- SrMg2Pb [P4/mmm]: DFT-PBEsol density 4.824 g/cm³, mean distance to the nearest neighbour 3.276 Å, lattice constant a 3.944 Å, lattice constant c 7.600 Å, mean distance from the Pb site to its 8 nearest neighbours 3.207 Å
- Al2InN3 [Immm]: DFT-PBEsol density 5.932 g/cm³, mean distance to the nearest neighbour 2.047 Å, lattice constant a 2.996 Å, lattice constant b 4.329 Å, lattice constant c 9.100 Å, mean distance from the Al site to its 6 nearest neighbours 2.105 Å
- AsGa5N2P2 [No. 119]: DFT-PBEsol density 5.117 g/cm³, mean distance to the nearest neighbour 2.165 Å, lattice constant a 3.624 Å, lattice constant c 25.37 Å, mean distance from the Ga site to its first shell of neighbours 2.183 Å
- BaAu2 [P6/mmm]: DFT-PBEsol density 10.74 g/cm³, mean distance to the nearest neighbour 3.009 Å, lattice constant a 4.829 Å, lattice constant c 4.069 Å, mean distance from the Au site to its 3 nearest neighbours 2.788 Å; vs measured: a = 4.804, c = 4.119 Å
- zinc-blende gallium nitride [No. 216]: DFT-PBE density 5.908 g/cm³, mean distance to the nearest neighbour 1.970 Å, lattice constant a 4.549 Å, mean distance from the N site to its 4 nearest neighbours 1.970 Å; vs measured: density = 6.095 g/cm³ (zincblende), a = 4.52 Å (β)
- Sc-Sn compound Sc5Sn3 [No. 193]: DFT-PBE density 5.111 g/cm³, mean distance to the nearest neighbour 2.935 Å, lattice constant a 8.455 Å, lattice constant c 6.098 Å, mean distance from the Sn site to its 11 nearest neighbours 3.155 Å; vs measured: a = 8.35, c = 6.055 Å (diffraction)
- Fe-Co-Pd compound Fe5Co2Pd3 [No. 123]: DFT-PBE density 9.175 g/cm³, mean distance to the nearest neighbour 2.551 Å, lattice constant a 2.741 Å, lattice constant c 17.25 Å, mean distance from the Pd site to its 12 nearest neighbours 2.708 Å
- HgHfCO [P3m1]: DFT-PBEsol density 10.12 g/cm³, mean distance to the nearest neighbour 2.026 Å, lattice constant a 3.603 Å, lattice constant c 5.944 Å, mean distance from the Hf site to its 4 nearest neighbours 2.107 Å
- AlAs2B3N6 [No. 156]: r2SCAN+D3(BJ) density 3.797 g/cm³, mean distance to the nearest neighbour 1.756 Å, lattice constant a 2.647 Å, lattice constant c 21.14 Å, mean distance from the As site to its first shell of neighbours 2.145 Å
- MoS2Se2Ta [No. 187]: PBE+D3(BJ) density 7.177 g/cm³, mean distance to the nearest neighbour 2.501 Å, lattice constant a 3.285 Å, lattice constant c 12.35 Å, mean distance from the Mo site to its 6 nearest neighbours 2.432 Å
- hafnium zirconium molybdenum nitride (Hf2ZrMoN4) [No. 10]: DFT-PBEsol density 11.22 g/cm³, mean distance to the nearest neighbour 2.212 Å, lattice constant a 5.444 Å, lattice constant b 3.170 Å, lattice constant c 5.469 Å, β of the conventional cell 109.8 °
- ordered Ba0.5Ca0.5ZrO3 [No. 123]: DFT-PBEsol density 5.316 g/cm³, mean distance to the nearest neighbour 2.229 Å, lattice constant a 4.146 Å, lattice constant c 8.286 Å, mean distance from the Ca site to its 12 nearest neighbours 2.890 Å
- niobium pentoxide (Nb2O5) [No. 63]: PBE+D3(BJ) density 4.475 g/cm³, mean distance to the nearest neighbour 1.873 Å, lattice constant a 3.808 Å, lattice constant b 9.938 Å, lattice constant c 10.43 Å, mean distance from the Nb site to its 5 nearest neighbours 1.968 Å; vs measured: Nb2O5 (phase not stated): density = 4.47 g/cm³
- AlAsFeN [No. 156]: DFT-PBE (remark: not the ground state) density 4.517 g/cm³, mean distance to the nearest neighbour 2.048 Å, lattice constant a 3.412 Å, lattice constant c 6.261 Å, mean distance from the Fe site to its 3 nearest neighbours 2.018 Å
- bcc titanium: DFT-PBE density 4.621 g/cm³, mean distance to the nearest neighbour 2.817 Å, lattice constant a 3.252 Å, mean distance from the Ti site to its 8 nearest neighbours 2.817 Å; vs measured: density = 4.32 g/cm³ (β, high-temperature phase, measurement temperature unclear), a = 3.313 Å (β, bcc, high-temperature phase)
- CaO6SnSrTi [No. 99]: DFT-PBEsol density 5.170 g/cm³, mean distance to the nearest neighbour 2.078 Å, lattice constant a 3.958 Å, lattice constant c 7.999 Å, mean distance from the Ca site to its 12 nearest neighbours 2.849 Å
- TaSbS5 [I4mm]: DFT-PBEsol density 3.332 g/cm³, mean distance to the nearest neighbour 2.352 Å, lattice constant a 6.060 Å, lattice constant c 12.57 Å, mean distance from the S site to its 2 nearest neighbours 2.571 Å
- ordered ZnS0.5Se0.5 [No. 8]: DFT-PBE density 4.592 g/cm³, mean distance to the nearest neighbour 2.390 Å, lattice constant a 20.51 Å, lattice constant b 3.949 Å, lattice constant c 6.479 Å, β of the conventional cell 90.00 °
- GePd3Si2Ti3 [No. 189]: DFT (LDA) density 7.556 g/cm³, mean distance to the nearest neighbour 2.483 Å, lattice constant a 6.361 Å, lattice constant c 3.710 Å, mean distance from the Pd site to its 12 nearest neighbours 2.744 Å
- L12 AgCu3 [No. 221], ε_biax = +2% in the (001) plane: DFT-r2SCAN density 9.456 g/cm³, mean distance to the nearest neighbour 2.626 Å, shortest distance from Cu to its first shell of neighbours 2.626 Å, longest distance from Cu to its first shell of neighbours 2.690 Å, strain normal to the (001) plane -2.892 %
- zinc-blende gallium bismuthide: DFT-PBEsol density 7.292 g/cm³, mean distance to the nearest neighbour 2.742 Å, lattice constant a 6.332 Å, mean distance from the Bi site to its 4 nearest neighbours 2.742 Å
- Cl2Ga2O5Sr3 [No. 139]: PBE+D3(BJ) density 4.979 g/cm³, mean distance to the nearest neighbour 2.284 Å, lattice constant a 3.919 Å, lattice constant c 24.03 Å, mean distance from the Sr site to its first shell of neighbours 2.740 Å
- ordered SnSe0.5Te1.5 [No. 156]: PBE+D3(BJ) density 6.572 g/cm³, mean distance to the nearest neighbour 2.970 Å, lattice constant a 4.036 Å, lattice constant c 12.53 Å, mean distance from the Sn site to its 6 nearest neighbours 3.036 Å
- CsCl-type InPd: DFT-PBEsol density 10.73 g/cm³, mean distance to the nearest neighbour 2.812 Å, lattice constant a 3.247 Å, mean distance from the In site to its 8 nearest neighbours 2.812 Å; vs measured: a = 3.246 Å (CsCl type)
- Au-Mg compound AuMg [No. 194]: DFT-PBEsol density 8.976 g/cm³, mean distance to the nearest neighbour 2.730 Å, lattice constant a 4.190 Å, lattice constant c 5.384 Å, mean distance from the Mg site to its 6 nearest neighbours 2.769 Å
- KMgSb [P63mc]: DFT-PBEsol density 2.642 g/cm³, mean distance to the nearest neighbour 3.038 Å, lattice constant a 4.803 Å, lattice constant c 11.65 Å, mean distance from the Mg site to its 3 nearest neighbours 2.789 Å
- bismuth aluminum sulfide (BiAlS3) [No. 11]: DFT-PBEsol density 4.794 g/cm³, mean distance to the nearest neighbour 2.483 Å, lattice constant a 6.014 Å, lattice constant b 3.646 Å, lattice constant c 10.63 Å, β of the conventional cell 99.18 °
- magnesium gallium antimonide (Mg6GaSb) [No. 187]: DFT-PBE density 3.207 g/cm³, mean distance to the nearest neighbour 3.084 Å, lattice constant a 6.231 Å, lattice constant c 5.194 Å, mean distance from the Mg site to its 12 nearest neighbours 3.138 Å
- rock-salt CaO [Fm-3m]: DFT (LDA) density 3.543 g/cm³, mean distance to the nearest neighbour 2.360 Å, lattice constant a 4.720 Å, mean distance from the O site to its 6 nearest neighbours 2.360 Å; vs measured: density = 3.32 g/cm³ (lime, cubic), a = 4.811 Å (fcc, 298 K)
- NaYIr5Cu5 [Cmm2]: DFT-PBEsol density 12.43 g/cm³, mean distance to the nearest neighbour 2.529 Å, lattice constant a 5.104 Å, lattice constant b 8.948 Å, lattice constant c 8.136 Å, mean distance from the Cu site to its first shell of neighbours 2.668 Å
- Ta-Cu compound Ta3Cu [No. 221]: DFT-r2SCAN density 15.15 g/cm³, mean distance to the nearest neighbour 2.864 Å, lattice constant a 4.050 Å, mean distance from the Ta site to its 12 nearest neighbours 2.864 Å
- ordered In0.25Ga0.25Al0.5Sb [No. 8]: DFT-r2SCAN density 4.904 g/cm³, mean distance to the nearest neighbour 2.684 Å, lattice constant a 14.69 Å, lattice constant b 4.429 Å, lattice constant c 7.669 Å, β of the conventional cell 99.99 °